formula  space group  case  theory  V/N [Å³ per atom]  experimental value
MgCdSSe  P3m1  at 4 GPa  TPSSh  24.3  -
LiYPtSn  F-43m  -  MS2  18.5  -
CdHgZn5S7  R3m  -  GGA-PBEsol  20.8  -
TiIrRuCu  Pmmm  -  DFT-LDA  13.1  -
RbIn2ClBr2  I4/mmm  -  HSE  37.5  -
LaIrC2  Cmcm  -  r²SCAN  14.5  -
LuIrSi3  I4mm  -  rev-vdW-DF2  16.8  -
Cd2Sn2As3Sb  C2  -  GGA-PBEsol  29.4  -
Rh2GaGe  Fm-3m  -  PET-OMat-S (machine-learned potential)  14.3  -
Hf2V2N3  I4/mmm  -  GGA-PBEsol  11.2  -
Sc3Hf  Immm  -  r²SCAN  23.8  -
B3AlP3As  Amm2  -  r²SCAN+SOC  14.4  -
InGaAlN3  Cm  (010) plane strained biaxially by +0.8%  GGA-PBEsol  12.4  -
LaFeCoP2  I-4m2  -  GGA-PBEsol  15.3  -
ordered Sn0.125Ge0.125Si0.75  Cm  -  GAM  22.2  -
AlBN2  Pmn21  -  GGA-PBEsol  8.0  -
Sc2Ga2InN5  Immm  -  GGA-PBEsol  10.8  -
YIn2Ga2N5  Imm2  -  PET-MAD-S 1.6+D3(BJ) (machine-learned potential)  14.1  -
V3Mo2  R-3m  -2.25% uniaxial strain along [0001]  r²SCAN+SOC  14.1  -
Ir10CoNi  I4/mmm  -  r²SCAN  13.7  -
Mg3Zr2  R-3m  (0001) plane strained biaxially by +3%  PET-MAD-S 1.6 (machine-learned potential)  24.4  -
K2ZrCl2I4  C2/m  -  PET-OMat-S+D3(BJ) (machine-learned potential)  35.8  -
ordered Mg0.5Zn0.5O  Pmmn  -  optB88-vdW  9.9  -
layered perovskite Sr2TiO4  -  -  rigid-ion Morse (force field)  13.8  volume 13.58 Å³/atom (diffraction)